DFT results

Crystal & Symmetry & Method & Result & observed \\
\hline
ThCl4 & I41/amd & DFT (r2SCAN) & E_f -2.51 eV per atom & formation enthalpy = -1186 kJ/mol (298.15 K, recommended average of solution calorimetry results) \\
Li4TiSnO6 & C2/m & SevenNet-0 (machine-learned potential) & Voigt–Reuss–Hill shear modulus 38.98 GPa; Hill Young's modulus EH 104.5 GPa; highest phonon frequency at q = 0 for the cell used in the calculation 640.9 cm^-1; isotropic Poisson ratio (VRH) 0.340; longitudinal wave velocity of the polycrystalline aggregate 6.389 km/s; transverse acoustic velocity vT in polycrystalline form 3.144 km/s & - \\